DFT results

tetragonal BaO₂ (I4/mmm, No. 139) by r²SCAN → V/N 16.6 Å³/atom; vs measured: volume = 16.33 Å³/atom (diffraction)
ordered Hf₀.₅Zr₀.₅O₂ (P2₁, No. 4) by r²SCAN → V/N 11.7 Å³/atom
As2 K1 Ru2 (I4/mmm, No. 139) by r²SCAN → V/N 21.6 Å³/atom
Cu1 Na1 S5 Zr2 (C2/m, No. 12) by r2SCAN+rVV10 → V/N 20.7 Å³/atom
K1 O8 Sc1 W2 (P3̄m1, No. 164) by HSE → V/N 18.0 Å³/atom
Cr1 Sc1 Sn1 V1 (F4̄3m, No. 216) by r2SCAN+rVV10 → V/N 17.9 Å³/atom
Y2MnO2I4 (P-4m2) by r2SCAN+rVV10 → V/N 27.7 Å³/atom
Cl3 In2 Na1 (I4/mmm, No. 139) by r2SCAN+rVV10 → V/N 28.2 Å³/atom
In2 Na1 P1 S2 (I4̄m2, No. 119) by r²SCAN → V/N 26.6 Å³/atom
Al2 Cu1 O4 (Fd3̄m, No. 227) by r²SCAN → V/N 9.4 Å³/atom; vs measured: volume = 9.40 Å³/atom (diffraction)
Cs2 F6 Th1 (C2/m, No. 12) by GGA-PBEsol → V/N 21.1 Å³/atom
Fr3AuSn4 (Pmmn) by r²SCAN → V/N 45.7 Å³/atom
Co2 Na1 O6 Ru1 (R3̄, No. 148) by r2SCAN+rVV10 → V/N 11.7 Å³/atom
B4 C1 Ta2 V1 (R3̄m, No. 166) by r²SCAN → V/N 9.1 Å³/atom
Ag2 Ba1 O4 Si1 (I222, No. 23) by r²SCAN → V/N 14.7 Å³/atom
Fe1 Ga5 Sc1 (P4/mmm, No. 123) by r²SCAN → V/N 16.2 Å³/atom
Ni2In-type MnCoSi (P6₃/mmc, No. 194) by GGA-PBE → V/N 11.4 Å³/atom; vs measured: MnCoSi (Pnma): volume = 12.34 Å³/atom (diffraction)
Cl6 Mg1 Ra2 (Fm3̄m, No. 225) by r2SCAN0 → V/N 26.4 Å³/atom
Rb2LaClF4 (P4/mmm) by r²SCAN → V/N 21.5 Å³/atom
BaHgSe2 (Amm2) by r2SCAN+rVV10 → V/N 31.1 Å³/atom; vs measured: BaHgSe2 (Pmc21): volume = 30.76 Å³/atom (153 K, diffraction)
Al1 Ge1 I2 La1 (R3m, No. 160) by r2SCAN+D4 → V/N 33.7 Å³/atom
B1 Be6 C2 Ni1 (I4/mmm, No. 139), no spin by r²SCAN → V/N 7.2 Å³/atom
Br6 Cl14 Cs10 Cu9 (Cmm2, No. 35) by r²SCAN → V/N 35.4 Å³/atom
orthorhombic CsSrCl₃ (Pnma, No. 62) by GGA-PBE → V/N 36.1 Å³/atom
H1 Li5 S2 (P6₃/mmc, No. 194) by GGA-PBE → V/N 14.5 Å³/atom
Nb4IrB4 (C2/m) by GGA-PBE → V/N 11.9 Å³/atom
Li2Cu3SiP (Cmcm) by r²SCAN → V/N 14.1 Å³/atom
As2 Na2 Ra1 (I4/mmm, No. 139) by HSE → V/N 28.1 Å³/atom
Fe3 Mg1 O8 V2 (C2/m, No. 12) by r²SCAN → V/N 10.4 Å³/atom
Ba3 O5 Pb1 (P4/mmm, No. 123) by r2SCANh → V/N 18.7 Å³/atom
Au4 Zn1 (I4/m, No. 87) by GGA-PBE → V/N 17.4 Å³/atom
B1 Hg1 O2 (C2/c, No. 15) by r²SCAN → V/N 15.3 Å³/atom